Within PBEsol, Ni10Zn3Si3 (Amm2) is found to have a volume of 11 Å³ per atom.
Within rSCAN, a sheet of AgGaSeTe (on the lattice of InGaSeTe) (remark: doubtful) is found to have a work function of 4.9 eV.
CsHgSe (Cmcm) was studied in r2SCAN, where its density equals 5.982 g/cm³, its mean distance to the nearest neighbour equals 3.131 Å, its lattice constant a equals 7.041 Å, its lattice constant b equals 9.308 Å, its lattice constant c equals 6.989 Å and its mean distance from the Hg site to its 2 nearest neighbours equals 2.869 Å.
Cu2CdSnO4 (P-3m1) (+3.6% isotropic strain within the (0001) plane) was studied in WC, where its calculated band gap equals 0.0 eV.
Within LDA, ScTaO4 (scandium tantalate) (I-4m2) (uniaxial strain ∥ [100]: +3%) is found to have a hole mass (harmonic mean over directions) of 2.064 m_e.
KTaO3 (potassium tantalate) (Pnma) was studied in GLLB-SC, where its hole mass (harmonic mean over directions) equals 2.048 m_e.
tetragonal perovskite barium titanate (pressure: 4 GPa) was studied in PBEsol (remark: without LO-TO splitting), where its top optical phonon equals 505 cm⁻¹. When BaTiO3 (tetragonal perovskite, P4mm) at ambient pressure is measured, the highest zone-centre phonon is 520 cm⁻¹ (powder, 300 K, Raman spectroscopy).
Within LDA (VWN), BaSrHf2O6 (Fm-3m) is found to have a calculated smallest direct gap of 3.579 eV.
Within PBE, MnS2 (manganese disulfide) (Fd-3m) is found to have a lattice constant a of 9.609 Å, a density of 3.565 g/cm³ and a mean distance to the nearest neighbour of 2.340 Å. Measurements on MnS2 (Pa-3) find a density of 3.46 g/cm³.
Within PBE, TaNbO5 (I4mm) is found to have a calculated band gap of 1.3 eV.
Within PBEsol, Ge3N4 (germanium nitride) (P31c) is found to have a lattice constant a of 8.230 Å, a lattice constant c of 5.951 Å, a density of 5.212 g/cm³, a mean distance to the nearest neighbour of 1.836 Å and a shortest distance from Ge to another atom of 1.829 Å. In experiments on it, a = 8.196, c = 5.93 Å (α) and the density is 5.25 g/cm³ (α).
Within PBE+D3, Mg2TlAlCl8 (Cmmm) is found to have a calculated smallest direct gap of 3.574 eV.
Within PBEsol, TaPd3 (Pm-3m) (at the lattice parameters of TaRh3) is found to have a density of states within about 0.2 eV of the Fermi level of 1.498 states/eV per atom and a mean Fermi velocity of 2.266 10⁵ m/s.
Within HSEsol, ordered W0.25Mo0.75SeTe (Pm) is found to have a calculated smallest direct gap of 1.394 eV.
Zn2Bi (I41/amd) was studied in PBEsol, where its density equals 9.507 g/cm³, its mean distance to the nearest neighbour equals 2.893 Å, its lattice constant a equals 5.571 Å, its lattice constant c equals 7.649 Å and its mean distance from the Bi site to its 16 nearest neighbours equals 3.271 Å.
BaSrTi2O6 (Amm2) was studied in rigid-ion Morse (force field) (remark: doubtful), where its volume equals 12 Å³ per atom.
Within PBE, TiCo2Al (P4/mmm) is found to have a net moment of 0.3 μB per atom. Experiment gives TiCo2Al (Fm-3m) a saturation moment per atom of 0.185 μB.
ordered Mg0.5Zn0.5O (P3m1) (+2% biaxial (0001) strain at constant perpendicular cell length) was studied in GW (G₀W₀@PBE), where its calculated band gap equals 3.2 eV. In experiments on Mg0.5Zn0.5O (alloy), the band gap is 4.5 eV (film).
Within r2SCAN, YSc3In3N7 (R3m) is found to have a mean electron mass of 0.49 electron masses.
FeMnCdPb (P4mm) (pressure: 1.5 GPa) was studied in PBEsol, where its density of states within about 0.2 eV of the Fermi level equals 0.874 states/eV per atom, its mean Fermi velocity equals 2.676 10⁵ m/s, its spin polarisation near the Fermi level equals -60.95 % and its largest spin moment on one atom equals 3.472 μB.
Ti6GaSb (P-6m2) was studied in LDA, where its calculated band gap equals 0.0 eV.
MgCdZnO3 (P3m1) (+1% isotropic strain within the (11-20) plane) was studied in HSE06@PBE, where its calculated band gap equals 2.6 eV.
SbNbAs2Br2 (P-6m2) was studied in LDA (remark: doubtful: it includes the strain energy of another functional's geometry), where its energy of formation equals -0.3 eV per atom.
Within PBEsol, ordered Mg0.5Zn0.5SnO3 (R3) is found to have an energy of formation of -1.9 eV per atom.
Within PBE, an ultrathin sheet of WSSe (strained -2% along both in-plane axes) is found to have a lowest optical phonon at the zone centre (negative if imaginary) of 199.1 cm⁻¹.
Within GW (G₀W₀@LDA), ordered Sn0.5Si0.5O2 (Cmmm) (uniaxial strain ∥ [100]: +0.5%) is found to have a calculated smallest direct gap of 3.789 eV.
Within GW (G₀W₀@PBE), Sn3SiC4 (P-43m) is found to have a calculated band gap of 2.2 eV.
A15 V3Si (Pm-3n) was studied in PBEsol, where its density of states within about 0.2 eV of the Fermi level equals 1.489 states/eV per atom.
Within PBEsol, CoCu (P-6m2) (-2.4% biaxial strain in the (11-20) plane) is found to have a density of states within about 0.2 eV of the Fermi level of 1.073 states/eV per atom, a mean Fermi velocity of 3.026 10⁵ m/s, a spin polarisation near the Fermi level of -67.21 %, a largest spin moment on one atom of 1.544 μB, an energy relative to the unstrained cell of 11.45 meV/atom and a mean in-plane stress, positive in tension of -6.618 GPa.
B2 CoFe was studied in LDA, where its density of states within about 0.2 eV of the Fermi level equals 0.937 states/eV per atom, its mean Fermi velocity equals 3.093 10⁵ m/s, its spin polarisation near the Fermi level equals -64.96 %, its shear modulus (Hill average) equals 100.5 GPa, its Young's modulus (Hill average) equals 266.0 GPa and its elastic constant C11 equals 323.6 GPa.
CuGaSSe (Pmm2) (+1% biaxial strain in the (001) plane) was studied in PBE, where its longest distance from S to its first shell of neighbours equals 2.385 Å and its strain normal to the (001) plane equals -1.152 %.
Within PBEsol, Lu2PBi (R-3m) is found to have a density of states within about 0.2 eV of the Fermi level of 0.332 states/eV per atom and a mean Fermi velocity of 5.534 10⁵ m/s.